1. cubic Pd3Co2GeSb (Fd-3m): DFT (PBE) volume 16.0 Å³ per atom
2. monoclinic Cd3STe2 (Cm): PET-OMAD-S (machine-learned potential) volume 30.8 Å³ per atom
3. tetragonal PbZrSr2O6 (P4/mmm): AM05 volume 14.6 Å³ per atom
4. AlTi4N3 MAX phase: PET-MAD-S 1.6 (machine-learned potential) volume 11.3 Å³ per atom; vs measured: volume 11.33 Å³/atom (diffraction)
5. tetragonal ordered Sc0.5In0.5N (P4/mmm): r2SCAN meta-GGA volume 12.0 Å³ per atom
6. rhombohedral Mo4W2TaTi (R-3m): SevenNet-0 (machine-learned potential) volume 16.2 Å³ per atom
7. trigonal NiPd5Te6 (P-3m1): PET-OMat-S (machine-learned potential) volume 21.4 Å³ per atom
8. orthorhombic TiGeSi (Fdd2), +0.8% (001) biaxial strain: DFT (PBE) volume 15.4 Å³ per atom